Computed values

Calculations on ordered Si0.5Ge0.5 [P-6m2] (+2% uniaxial deformation along [11-20], cell otherwise fixed) with Tersoff (force field) yield a strain energy of 4.331 meV per atom and an applied uniaxial stress (σ > 0 for tension) of 3.226 GPa.
With DFT (PBE), we obtain for TaWMo [Fmm2] (uniaxial [100] strain of +3%) a mean density of states in a window of roughly ±0.2 eV centred on E_F of 0.504 states/eV per atom, an avg. Fermi velocity v_F of 7.093 10⁵ m/s, a strain energy of 14.36 meV per atom and an applied uniaxial stress (σ > 0 for tension) of 8.912 GPa.
With DFT-LDA, we obtain for B3 MgO (remark: without LO-TO splitting) a highest optical phonon frequency at Γ of 522 cm⁻¹. Experiment gives MgO (rocksalt, Fm-3m) a highest zone-centre phonon of 396 cm⁻¹ (single crystal, 300 K, infrared spectroscopic ellipsometry).
Calculations on Zn3As2 [Pn-3m] with r2SCAN meta-GGA yield a cell volume per atom of 20.1 A^3/atom. In experiments on it, the volume is 19.61 Å³/atom (diffraction).
With r2SCAN+D3(BJ), we obtain for Li4AgCl5 [R-3m] a directionally averaged hole effective mass (harmonic mean) of 3.050 m_e.
Calculations on GeSiO4 [P21] (at 3 GPa) with HSE06@PBE yield a calculated minimum direct energy gap of 6.119 eV.
Calculations on KLaTi2O6 [Amm2] (applied [001]–[100] shear of +1.2%) with DFT (PBE) yield a strain energy of 0.460 meV per atom and a τ_shear of 1.029 GPa.
Calculations on PbS [Fm-3m] (on the lattice of BaS) with r2SCAN meta-GGA yield a calculated minimum direct energy gap of 1.231 eV. In the lab, unstrained PbS (rocksalt, Fm-3m) shows a smallest direct gap of 0.41 eV (300 K).
Calculations on Pb2SbNbO6 [Amm2] with DFT (PBE) yield an effective mass of electrons of 0.57 m_e.
Calculations on TaWSSe3 [Pm] (+3% uniaxial deformation along [100], cell otherwise fixed) with DFT (PBE) yield a mean density of states in a window of roughly ±0.4 eV centred on E_F of 0.321 states/eV per atom.
With DFT (PBEsol), we obtain for MnFe3N [P4/mmm] (+2.25% shear strain between [001] and [110]) a mean distance to the closest neighbouring atom of 2.009 angstrom, a shortest Mn nearest-neighbour distance of 1.831 angstrom and a distance from Mn to its farthest first-shell neighbor of 1.831 angstrom.
Calculations on gamma-Si3N4 [Fd-3m] (under 20 GPa) with GFN1-xTB (tight binding) yield a calculated minimum direct energy gap of 4.859 eV. Experimentally, Si3N4 (cubic spinel, Fd-3m) at ambient pressure has a band gap of 4.8 eV (powder, soft X-ray absorption and emission spectroscopy).
Calculations on ordered Zn0.5Hg0.5S0.5Se0.5 [R3m] (biaxial ε_∥ = -0.5%, (0001) plane) with DFT (PBEsol) yield a (0001) out-of-plane strain of 0.404 %.
Calculations on Hf3SnO8 [P-4m2] with DFT (PBE) yield a formation energy from the elements of -2.93 eV/atom.
Calculations on eitelite Na2MgC2O6 with DFT (PBEsol) yield a calculated electronic band gap of 4.40 eV.
Calculations on cubic RuSe2 with GW (G0W0@PBE) (remark: doubtful: the gap is so narrow that the bands may be crossed or inverted) yield a calculated electronic band gap of 0.03 eV. Experiment gives it a band gap of 0.9 eV.
With DFT (PBEsol), we obtain for Mg6ZnO7 [C2/m] (biaxial ε_∥ = +0.5%, (100) plane) a cell parameter a of 9.871 angstrom, a lattice constant b of 3.000 angstrom, a c-axis length of 8.992 angstrom, a density ρ of 4.052 g/cm3, a mean distance to the closest neighbouring atom of 2.108 angstrom and a shortest Zn nearest-neighbour distance of 2.140 angstrom.
Calculations on RuO2 [Pa-3] (under 6 GPa) with SCAN yield a calculated electronic band gap of 0.00 eV. Measurements on RuO2 (phase not stated) at ambient pressure find a band gap of 0 eV (metallic, no gap).
Calculations on Al2NP [R3m] with mBJ yield a directionally averaged hole effective mass (harmonic mean) of 0.419 m_e.
Calculations on PdPt3Te4 [Cm] (biaxial ε_∥ = +2%, (010) plane) with PBE+D3(BJ) yield a mean density of states in a window of roughly ±0.2 eV centred on E_F of 0.517 states/eV per atom, a strain energy of 5.156 meV per atom and a direction-averaged in-plane stress σ_ip (positive for tension) of 1.749 GPa.
With HSE06 hybrid DFT, we obtain for VNbO4 [Pmma] a magnetic moment of 0.30 μ_B/atom.
With r2SCAN meta-GGA, we obtain for ordered Ba0.5Sr0.5ZrO3 [Cmcm] (biaxial ε_∥ = +1.6%, (001) plane) a cell parameter a of 8.436 angstrom, a lattice constant b of 8.500 angstrom, a c-axis length of 8.228 angstrom, a density ρ of 5.667 g/cm3, a mean distance to the closest neighbouring atom of 2.237 angstrom and a shortest O nearest-neighbour distance of 2.088 angstrom.
Calculations on Si-II with SCC-DFTB (tight binding) yield a polycrystalline longitudinal sound velocity of 9.549 km/s, a shear sound speed (polycrystalline) of 5.409 km/s and a θ_D^el of 702.3 K. Measurements on Si (Fd-3m) find a longitudinal speed of sound of 8.95 km/s (298 K, isotropic average from elastic moduli) and a transverse speed of sound of 5.35 km/s (298 K, isotropic average from elastic moduli). Measurements on Si (phase not stated) find a Debye temperature of 645 K (listed as high-temperature value).
Calculations on ZrNb2MoN4 [P-3m1] (biaxial ε_∥ = -2%, (11-20) plane) with PET-OMAD-S (machine-learned potential) yield a cell volume per atom of 10.5 A^3/atom.
Calculations on Ge11C [P3m1] (biaxial ε_∥ = -0.8%, (0001) plane) with GFN1-xTB (tight binding) yield a cell volume per atom of 22.2 A^3/atom.
With PBE+D3(BJ), we obtain for Mg2PI [R3m] a lowest q = 0 optical phonon frequency ν_opt (minus sign if imaginary) of 49.25 cm⁻¹.
With DFT (PBEsol), we obtain for RuFeNiAl [F-43m] a calculated electronic band gap of 0.00 eV.
Calculations on CuPt-ordered InGaSb2 [R3m] with revPBE (remark: doubtful: it includes the strain energy of another functional's geometry) yield a formation energy from the elements of -0.16 eV/atom.
Calculations on Sr2ZrO4 [Pbam] (+0.5% biaxial strain in the (010) plane) with MACE-MPA-0+D3(BJ) (machine-learned potential) yield a cell volume per atom of 15.1 A^3/atom.
Calculations on Y2Sc5BN8 [P3m1] (under 9 GPa) with PET-OMat-S (machine-learned potential) yield a cell volume per atom of 13.5 A^3/atom.
With r2SCAN meta-GGA, we obtain for L12 Cu3Ag [Pm-3m] (biaxial ε_∥ = +2%, (001) plane) (remark: doubtful) a mean density of states in a window of roughly ±0.2 eV centred on E_F of 0.261 states/eV per atom.
With DFT (PBE), we obtain for SrRuO2S [P4/mmm] a cell parameter a of 3.970 angstrom, a c-axis length of 4.959 angstrom, a density ρ of 5.368 g/cm3 and a mean distance to the closest neighbouring atom of 2.249 angstrom.